| Crystal | Symmetry | Case | Functional | Remark | Ionization potential [eV] | measured |
|---|---|---|---|---|---|---|
| (1 0 0)-oriented BaO₄SrTi surface | No. 107 | 7.9 Å film | PBE | - | 3.70 | - |
| CuGaO₂ (copper gallium oxide) | No. 33 | (1 0 0) facet, 10.7 Å film | BLYP | - | 4.89 | - |
| (11-20)-oriented Li₂MoO₆Zr surface | No. 148 | 7.6 Å film | vdW-DF2 | - | 6.94 | - |
| Bi3SbTe6 | Pm | sheet, 3 layers | LDA | doubtful | 5.12 | - |
| Bi₃SSb₃Se₂Te₆ | - | 2D sheet | PBE | doubtful | 4.92 | - |
| (0 0 1)-oriented rock salt lead selenide surface | - | 12.4 Å film | PBEsol | - | 4.43 | - |
| (1 1 0)-oriented 3C-silicon carbide surface | No. 216 | 14.0 Å film, hydrogen-capped | RPBE+D3 | - | 4.99 | - |
| Sc₂O₃ (scandium oxide) | No. 167 | (0001) facet, 4.8 Å film | PBEsol | - | 3.78 | - |
| (0 0 1)-oriented ordered Si₀.₅Ge₀.₅ surface | No. 51 | 16.8 Å film, hydrogen-capped | PBE | - | 4.64 | - |
| (11-20)-oriented CdPbTe₂ surface | No. 166 | 6.6 Å film | PBEsol | - | 4.62 | - |
| CrSiTe3 | R-3 | sheet, 1 layer | r²SCAN+rVV10 | - | 5.22 | - |
| In3PAs2 | P3m1 | (11-20) surface, 4.3 Å film | PBE+D3(BJ) | - | 5.11 | - |
| In₃SSe₂ | No. 8 | 2D sheet, 2 layers | r²SCAN+D3(BJ) | doubtful | 6.11 | - |
| InI | Cmcm | (010) surface, 12.5 Å film | PBEsol | - | 4.56 | - |
| wurtzite ZnS | P63mc | (10-10) surface, 13.1 Å film | PBEsol | - | 5.97 | ZnS (phase not stated): ionisation energy = 7.5 eV |
| ClINi | No. 160 | 2D sheet, 1 layer | PBE+D3(BJ) | doubtful | 4.88 | - |
| TiO₂ (titanium dioxide) | No. 180 | (11-20) facet, 9.5 Å film | PBEsol | - | 7.26 | TiO2 (anatase, I41/amd): ionisation energy = 7.3 eV (valence band maximum relative to vacuum) |
| (1 0 0)-oriented ordered Hf₀.₅Zr₀.₅Se₂ surface | No. 119 | 7.9 Å film | HSE06 | doubtful: the cell's symmetry or starting geometry may have kept it from a lower structure | 5.88 | - |
| SSb₂Te₂ | No. 160 | 2D sheet, 2 layers | HSE06 | doubtful | 4.39 | - |
| Li3Al2GaO6 | C2/m | (010) surface, 8.5 Å film | r²SCAN+D4 | - | 6.27 | - |
| SiO₂ (silica) | - | thin film exposing the (001) face, about 9 Å thick | PBE | - | 8.06 | - |
| (11-20)-oriented ordered Na₀.₇₅Li₀.₂₅S surface | No. 187 | 8.6 Å film | LDA | - | 4.18 | - |
| Br₂GeI₂Pb | No. 10 | 2D sheet, 3 layers | HSE03 | - | 6.77 | - |
| (1 1 0)-oriented zinc blende ZnSe surface | No. 216 | 6.1 Å film | HSE06 | - | 6.35 | ionisation energy = 6.82 eV ((110) face) |